HSE12s predicts that MoRu3Si2 (P4/mmm) has a calculated energy band gap of 0.0 eV.

r²SCAN gives Al6C3Te2S (C2, No. 5) a volumetric mass density of 3.821 g/cm³, a ⟨dNN⟩ of 2.143 Å, a length of lattice vector a of 12.09 Å, a cell length b of 5.054 Å, a unit-cell parameter c of 7.478 Å and an interaxial angle β in the conventional cell of 112.6 degrees.

GGA-PBEsol predicts that alpha-GeTe (R3m) (+3% uniaxial strain along [11-20]) has an atomic volume of 27 Å³ per atom. As measured, unstrained GeTe (Fm-3m) has a volume of 26.81 Å³/atom (diffraction).

HSE gives Cu2CdGeS2Se2 (Fmm2) (-3.6% biaxial strain in the (001) plane) a calculated lowest direct bandgap of 1.312 eV, a strain energy of 15.13 meV per atom and an avg. in-plane stress (+ = tension) of -3.188 GPa.

r²SCAN gives Ti2ZnN (P6_3/mmc, No. 194) (-1.2% uniaxial strain along [1-100]) a unit-cell parameter c of 13.36 Å, a volumetric mass density of 5.628 g/cm³, a ⟨dNN⟩ of 2.241 Å, a shortest bond length from N to its first coordination sphere of 2.054 Å, a longest center-to-vertex distance in the N coordination polyhedron of 2.068 Å and a strain averaged over the two transverse directions of 0.254 %.

PET-OMAD-S (machine-learned potential) predicts that HgAsP (P3m1, No. 156) (remark: without LO-TO splitting) has a maximum zone-center phonon frequency (no LO-TO splitting) of 377 1/cm.

rVV10 predicts that Sn2PtSe6 (P-31m, No. 162) has an atomic volume of 26 Å³ per atom.

rev-vdW-DF2 predicts that In2BAlAs4 (R3m, No. 160) (remark: doubtful: it includes the strain energy of another functional's geometry) has a heat of formation of 0.0 eV atom⁻¹.

HSE predicts that Gd3CuO6 (P-1) has a calculated energy band gap of 1.9 eV.

r²SCAN predicts that TaAgAl (I4mm, No. 107) (on the lattice of TaPtAl) has a density of electronic states g(E) within roughly 0.2 eV on either side of the Fermi level of 0.429 states/eV per atom, an average vF of 4.685 10⁵ m/s, a direction-averaged Drude plasma frequency of 4.259 eV, an intraband plasma frequency ωp (E ∥ ab) of 4.841 eV, an unscreened plasma frequency along c of 2.748 eV and a (ρλ)_avg over directions of 14.16 10⁻¹⁶ Ω m².

r²SCAN0 predicts that TiPdGe (F-43m) has an atomic volume of 17 Å³ per atom. In experiments on TiPdGe (P-62m), the volume is 15.52 Å³/atom (293 K, diffraction).

N12-SX gives GaS (R-3m, No. 166) (+1.12% shear strain between [1-100] and [0001]) a calculated energy band gap of 2.6 eV. As measured, GaS (3-layer polytype, R-3m) has a band gap of 2.55 eV (film, room-temperature photoluminescence).

PBEsol on HSE06 bands + SOC predicts that ZnO (R3m) (remark: doubtful) has an electron mobility in the ab plane at 300 K of 372.6 cm²/(V s) and a mean transverse electron mobility (⊥ to the loading axis, 300 K) of 372.6 cm²/(V s). Experiment gives ZnO (adamantine, P63mc) an electron mobility of 200 cm²/(V s) (300 K, Hall mobility). Experiment gives ZnO (hexagonal, P63mc) an electron mobility of 150 cm²/(V s) (single crystal, 9.3e+16 carriers per cm³, in the basal plane, Hall mobility, hydrothermal, n-type).

HSE03 gives Mo2Si (I4/mcm) (remark: without LO-TO splitting) a maximum zone-center phonon frequency (no LO-TO splitting) of 474 1/cm.

GGA-PBEsol gives Ga2Al3P3Sb2 (R3m) (on the lattice of Ga2Al3P3As2) a softest optical mode frequency at q = 0 (negative if unstable) of 22.15 1/cm.

HSE gives ZnSe (R3m, No. 160) a calculated lowest direct bandgap of 2.525 eV. In experiments on ZnSe (F-43m), the band gap is 2.7 eV (p-type).

rVV10 predicts that TlPbFCl2 (P2_1/m, No. 11) has a calculated lowest direct bandgap of 3.122 eV.

rVV10 predicts that NaSbOCl4 (C2/m) (remark: doubtful) has a softest optical mode frequency at q = 0 (negative if unstable) of -79.90 1/cm.

HSE06+BSE gives Cs3SeO4H (P-43m, No. 215) (on the lattice of Cs3SO4H) a binding energy of the lowest zero-momentum exciton of 0.674 eV and a BSE refractive index at 589 nm of 1.763.

r²SCAN predicts that CsLi2AsBr6 (R-3, No. 148) has a direction-averaged hole mass mh (harmonic mean) of 2.569 m_e.

GGA-PBEsol gives RbKAuAs (P2_1/m, No. 11) a ΘD (elastic) of 144.0 K.

DFT-LDA gives LaCo2Ag (P4/mmm, No. 123) a magnetization M of 0.3 μB per atom.

PET-OMAD-S (machine-learned potential) predicts that Ge2N2O (Cmc2_1, No. 36) has an atomic volume of 14 Å³ per atom. As measured, Ge2N2O (Cmc21) has a volume of 13.68 Å³/atom (diffraction).

r²SCAN predicts that ErOF (P4/nmm, No. 129) has an atomic volume of 11 Å³ per atom.